DFT (PBE) run on ordered Si0.5Ge0.25Sn0.25 [R3m], (10-10) plane strained biaxially by +1.5% finished: average volume per atom = 25.3 Å³/atom
DFT (PBEsol) run on tin carbide [R3m] finished: average volume per atom = 16.2 Å³/atom
DFT (PBEsol) run on HfNb3Se8 [Cmmm] finished: average volume per atom = 23.4 Å³/atom
DFT (PBE) run on ScNbGe2 [Pmn2_1], (100) plane strained biaxially by +1.5% finished: average volume per atom = 18.1 Å³/atom
PBE+D3(BJ) run on TiTaS4 [P-6m2] finished: average volume per atom = 18.6 Å³/atom
DFT (PBEsol) run on HfZr4S10 [I4/m] finished: average volume per atom = 19.7 Å³/atom
rigid-ion Morse (force field) run on ordered Ba0.5Sr0.5ZrO3 [Fm-3m], (001) plane strained biaxially by -1.6% finished: average volume per atom = 14.2 Å³/atom
PET-OMat-S (machine-learned potential) run on strontium nickel molybdate [Fm-3m] finished: average volume per atom = 12.6 Å³/atom [measured: Sr2NiMoO6 (I4/m): volume 12.16 Å³/atom (diffraction)]
PET-OMat-S (machine-learned potential) run on MnGaGe [P4/nmm] finished: average volume per atom = 15.2 Å³/atom
MACE-MPA-0 (machine-learned potential) run on ordered ScIn0.5Al0.5O3 [Cm] finished: average volume per atom = 11.9 Å³/atom
rev-vdW-DF2 run on HfTiMo2Si4 [Pmm2] finished: average volume per atom = 15.7 Å³/atom
SevenNet-l3i5 (machine-learned potential) run on Fe3Ni2 [P4/mmm] finished: average volume per atom = 11.4 Å³/atom
PET-OMat-S (machine-learned potential) run on Ca2SnVO6 [P4/mmm] finished: average volume per atom = 12.5 Å³/atom
DFT (PBEsol) run on LiScAs2O7 [C2], under uniaxial strain of +1.2% in the [100] direction finished: average volume per atom = 12.6 Å³/atom
DFT (PBE) run on ordered Zr0.25Ti0.75O2 [C222] finished: average volume per atom = 12.4 Å³/atom
MACE-MPA-0 (machine-learned potential) run on ordered Cd0.25Zn0.75S [P3m1] finished: average volume per atom = 21.6 Å³/atom
PET-OMAD-S (machine-learned potential) run on GaB2N2P [P3m1] finished: average volume per atom = 9.6 Å³/atom
PBE+D3(BJ) run on Zn2Al2S5 [P-3m1] finished: average volume per atom = 17.0 Å³/atom
PBE+D3(BJ) run on tantalum diselenide [P6_3/mmc] finished: average volume per atom = 21.4 Å³/atom [measured: volume 21.58 Å³/atom (diffraction)]
EAM (force field) run on PdNi7 [C2/m] finished: average volume per atom = 11.5 Å³/atom
GFN1-xTB (tight binding) run on Ag [Im-3m] finished: average volume per atom = 19.0 Å³/atom [measured: Ag (Fm-3m): volume 16.87 Å³/atom (diffraction)]
MACE-MPA-0 (machine-learned potential) run on Ni2CuSn [P3m1], (0001) plane strained biaxially by -1.5% finished: average volume per atom = 13.1 Å³/atom [measured: unstrained Ni2CuSn (Fm-3m): volume 13.05 Å³/atom (diffraction)]
rigid-ion Morse (force field) run on SrZrO3 [Pnma], +1.5% biaxial strain in the (001) plane finished: average volume per atom = 14.3 Å³/atom [measured: unstrained SrZrO3 (Pnma): volume 13.79 Å³/atom (diffraction)]
r2SCAN meta-GGA run on FeMn2CSn [P4/mmm] (remark: doubtful) finished: average volume per atom = 13.4 Å³/atom
DFT (PBE) run on TiRu3O8 [Immm], (001) plane strained biaxially by +1.6% finished: average volume per atom = 11.0 Å³/atom
DFT (PBEsol) run on MgMnCo2Ag2 [P21/m] finished: average volume per atom = 13.9 Å³/atom
DFT (PBE) run on laurite (ruthenium disulphide) finished: average volume per atom = 15.0 Å³/atom [measured: volume 14.72 Å³/atom (diffraction)]
PET-OMAD-S (machine-learned potential) run on BaAlSi [P-6m2], -1% biaxial strain in the (0001) plane finished: average volume per atom = 26.5 Å³/atom
DFT (PBEsol) run on Ruddlesden-Popper Ba2ZrO4 [I4/mmm], +3% uniaxial strain along [110] finished: average volume per atom = 17.0 Å³/atom [measured: unstrained Ba2ZrO4 (I4/mmm): volume 17.16 Å³/atom (diffraction)]
PET-OMat-S+D3(BJ) (machine-learned potential) run on Sn5S3Se7 [Cm], +2.4% biaxial strain in the (010) plane finished: average volume per atom = 25.9 Å³/atom
PET-OMat-S (machine-learned potential) run on MgMnGe [P4/nmm], under uniaxial strain of -2.25% in the [001] direction finished: average volume per atom = 16.1 Å³/atom [measured: unstrained MgMnGe (P4/nmm): volume 17.21 Å³/atom (diffraction)]
PET-MAD-S 1.6 (machine-learned potential) run on NiAgCu2 [P2_1/m], (010) plane strained biaxially by -3% finished: average volume per atom = 12.4 Å³/atom